Computed values

Calculations on Ge4 Ni3 Pd1 (space group No. 6) with PBEsol yield a lattice constant a of 5.422 Å, a lattice constant b of 3.466 Å, a lattice constant c of 5.872 Å, a density of 8.622 g/cm³, a mean distance to the nearest neighbour of 2.362 Å and a β of the conventional cell of 90.23 °.
Calculations on Hf1 O3 Se1 Zr1 (space group No. 25) with PBEsol (remark: doubtful) yield a static dielectric constant of 25.9.
With rev-vdW-DF2, we obtain for C2 Ge1 Si1 (space group No. 187) ((10$\bar{1}$0) in-plane biaxial strain of -0.75%) (remark: without LO-TO splitting) a highest zone-center phonon of 921 cm⁻¹.
Calculations on Cd2 Cs1 F6 Rb1 (space group No. 225) (+1% strain applied along the [111] axis) with RPBE yield a calculated smallest direct gap of 3.353 eV.
Calculations on Br12 Cs4 Nb1 Tl1 (space group No. 166) with SCAN (remark: doubtful) yield an electron effective mass of 2.67 electron masses.
Calculations on tetragonal KNbO$_{3}$ (uniaxial ε_[110] = -2.25%, ε$_{⊥}$ = 0) with GW (G₀W₀@PBE) yield a calculated smallest direct gap of 3.740 eV.
With PBEsol, we obtain for Al4 Ga1 N6 Sc1 (space group No. 156) a formation energy of -1.35 eV per atom.
With PBE+D3(BJ), we obtain for In4 S2 Se1 Te1 (space group No. 156) ((0001) in-plane biaxial strain of -3%) a lattice constant a of 3.916 Å, a lattice constant c of 16.90 Å, a density of 5.400 g/cm³, a mean distance to the nearest neighbour of 2.625 Å, a shortest distance from S to its first shell of neighbours of 2.546 Å and a longest distance from S to its first shell of neighbours of 2.548 Å.
Calculations on Ge9 Si3 Sn4 (space group No. 156) with PBE (remark: doubtful: it includes the strain energy of another functional's geometry) yield a formation energy of 0.09 eV per atom.
Calculations on C1 Ca2 Si3 (space group No. 155) with PBEsol yield a calculated band gap of 0.00 eV.
With PBEsol, we obtain for Mn1 Sn1 (space group No. 198) a density of 8.781 g/cm³, a mean distance to the nearest neighbour of 2.622 Å, a lattice constant a of 5.083 Å and a mean distance from the Sn site to its 13 nearest neighbours of 2.921 Å.
Calculations on NaCu3OS (space group R3m) with PBE+U+D3 yield a bulk modulus of 44 GPa.
Calculations on YAl3O6 (space group C2/m) (-3.6% biaxial strain in the (001) plane) with GW (G₀W₀@PBEsol) yield a calculated band gap of 7.19 eV.
With HSE06@PBE, we obtain for K2SnF6 (space group P-3) a calculated smallest direct gap of 7.728 eV.
With PBEsol, we obtain for Ge1 Mg2 O6 Ti1 (space group No. 146) ((0001) in-plane biaxial strain of +1%) a volume of 10.1 Å³ per atom.
Calculations on Ca3PCl3 (space group Pm-3m) (on the lattice of Ca3AsCl3) with HSE06@PBE yield a calculated smallest direct gap of 2.946 eV.
With r²SCAN, we obtain for Al3 N7 Sc4 (space group No. 160) a density of 4.221 g/cm³, a mean distance to the nearest neighbour of 2.143 Å, a lattice constant a of 3.058 Å and a lattice constant c of 52.30 Å.
With LDA, we obtain for C1 Pb1 Si1 Sn1 (space group No. 156) (pressure: 4 GPa) a density of states within about 0.4 eV of the Fermi level of 0.342 states/eV per atom.
With PBE, we obtain for Ge2Sb2Se2Te3 (space group Cm) a calculated smallest direct gap of 0.320 eV.
Calculations on a two-dimensional (2D) nanosheet of Mo1 S4 W1 (uniaxial strain of +3.2% parallel to the shortest primitive vector) with PBEsol (remark: without LO-TO splitting) yield a highest zone-center phonon of 454 cm⁻¹.
Calculations on rock-salt RbCl (space group Fm-3m) with PET-OMAD-S (machine-learned potential) yield a volume of 35.0 Å³ per atom. When RbCl (Fm-3m) is measured, the volume is 35.60 Å³/atom (diffraction).
Calculations on C2 Cu1 Zn7 (space group No. 123) with r²SCAN (remark: doubtful) yield a density of states at the Fermi level of 0.317 states/eV per atom.
With TPSS, we obtain for Li8 S1 (space group No. 71) (remark: doubtful: it includes the strain energy of another functional's geometry) a formation energy of -0.35 eV per atom.
Calculations on hcp Ag with SCC-DFTB (tight binding) yield a lowest optical phonon at the zone centre (negative if imaginary) of 39.51 cm⁻¹.
Calculations on Au1 In1 Sn1 (space group No. 216) with PET-OMat-S (machine-learned potential) yield a volume of 25.6 Å³ per atom.
Calculations on Ge1 Mn1 Pt1 (space group No. 194) (ferromagnetic) with PBEsol yield a density of states within about 0.4 eV of the Fermi level of 0.613 states/eV per atom, a spin polarisation near the Fermi level of -23.80 % and a largest spin moment on one atom of 3.572 μB.
Calculations on B5As2Sb3 (space group R3m) with PET-OMat-S (machine-learned potential) yield a bulk modulus of 106 GPa.
With PBEsol, we obtain for NaLaTi2O6 (space group I-42m) (-2.25% uniaxial strain along [001], other dimensions held) an energy relative to the unstrained cell of 7.229 meV/atom and a uniaxial stress, positive in tension of -8.952 GPa.
Calculations on Nb3 Sb1 Sn1 Ti3 (space group No. 146) with PET-OMat-S (machine-learned potential) yield a volume of 18.4 Å³ per atom.
Calculations on Ag1 Cu1 O4 (space group No. 74) (-2% strain applied along the [010] axis) with LDA yield a density of states within about 0.4 eV of the Fermi level of 0.713 states/eV per atom and a largest spin moment on one atom of 0.000 μB.
Calculations on Cd4 Hg1 S2 Te3 (space group No. 8) ((100) in-plane biaxial strain of -1%) with HSE06@PBE yield a calculated band gap of 0.75 eV.
With MEAM (force field), we obtain for wurtzite AlN (-2.4% biaxial strain in (0001), no Poisson relaxation) an energy relative to the unstrained cell of 21.38 meV/atom and a mean in-plane stress, positive in tension of -14.50 GPa.